[PW91] hcp Mg [P63/mmc] (remark: doubtful): mean Fermi velocity ⟨vF⟩ = 9.498 10⁵ m/s
[SevenNet-l3i5 (machine-learned potential)] hexagonal AlNbWC [P-6m2]: V/N = 14 Å³ per atom
[LDA] face-centered cubic lithium, +3.6% isotropic strain within the (110) plane: D(E) averaged from about 0.2 eV below to about 0.2 eV above EF = 0.496 states/eV per atom, mean Fermi velocity ⟨vF⟩ = 7.976 10⁵ m/s, ħω_p (directional average) = 6.476 eV, direction-averaged ρλ = 9.860 10⁻¹⁶ Ω m², mean biaxial stress (tension positive) = 1.059 GPa [experiment: unstrained Li (Im-3m): plasma energy 6.4 eV (Drude fit to optical data)]
[PBE] hexagonal Li5Ba [P6/mmm]: C33 = 17.37 GPa, C44 = 5.04 GPa, Poisson's ratio from the Hill-averaged bulk and shear moduli = 0.306, vL (polycrystal) = 3.321 km s⁻¹, transverse acoustic velocity vT in polycrystalline form = 1.756 km s⁻¹, Debye temperature from elastic constants = 191.9 K